compound & space group & system & functional & remark & result & expt. \\
\hline
NaFeO2 & R-3m & -0.8% uniaxial strain along [0001] & LDA & - & mean atomic volume 8.9 Å^3/atom & unstrained NaFeO2 (Pna21): volume 13.60 Å³/atom (diffraction) \\
2H-Si0.5Ge0.5 & - & - & PBE0@PBE & - & theoretical min. direct gap 1.693 eV & - \\
TiFeO3 & R3c & - & SevenNet-0 (machine-learned potential) & - & mean atomic volume 10.9 Å^3/atom & TiFeO3 (R-3): volume 10.53 Å³/atom (diffraction) \\
CdS & No. 186 & in the unit cell of CdSe & HSE06@PBE & - & theoretical min. direct gap 1.841 eV & unstrained CdS (P63mc): band gap 2.42 eV \\
Co2PtAl4 & Cm & - & LDA & - & average DOS within approximately ±0.2 eV of the Fermi level 0.647 states/eV per atom; spin polarization P close to the Fermi level -21.56 %; maximum atom-resolved spin moment 0.336 μ_B & - \\
ordered Al0.75In0.25N & No. 38 & Ima2-type ordering & SevenNet-l3i5+D3(BJ) (machine-learned potential) & - & mean atomic volume 11.6 Å^3/atom & - \\
H4MnO2BrCl & No. 8 & uniaxial strain ε = +1.5% along [010] & LDA+U & - & maximum atom-resolved spin moment 4.502 μ_B & - \\
CuMnAl2 & No. 123 & - & LDA & doubtful: it includes the strain energy of another functional's geometry & E_form -0.19 eV per atom & - \\
AgCu2Sn & Pm & - & PET-OMAD-S (machine-learned potential) & without LO-TO splitting & top zone-centre optical mode 200 cm⁻¹ & - \\
Ti2SnPb3O9 & No. 25 & - & LDA+U & - & average electron effective mass 0.60 m0 & - \\
RuNiSi4 & P4/mmm & - & PET-OMat-S (machine-learned potential) & - & wavenumber of the lowest-lying optical phonon at the Brillouin zone centre (negative if imaginary) 125.9 cm⁻¹ & - \\
CdSrO2 & No. 166 & in the unit cell of SrCaO2 & SevenNet-l3i5 (machine-learned potential) & - & Hill shear modulus 26.32 GPa; VRH Young's modulus 71.52 GPa; elastic stiffness c11 135.9 GPa; elastic stiffness c12 71.40 GPa; elastic stiffness c13 47.74 GPa; elastic stiffness c33 153.8 GPa & - \\
Ge2Sn & No. 164 & - & LDA & - & average DOS within approximately ±0.2 eV of the Fermi level 0.153 states/eV per atom & - \\
NbTiSi2 & Cmmm & - & LAK & doubtful & mean carrier speed at the Fermi energy 4.645 10⁵ m/s & - \\
V4CN3 & No. 65 & - & LDA & - & mean atomic volume 8.4 Å^3/atom & - \\
Ga2ZnS4 & No. 40 & - & PET-MAD-S 1.6 (machine-learned potential) & - & mean atomic volume 21.0 Å^3/atom & - \\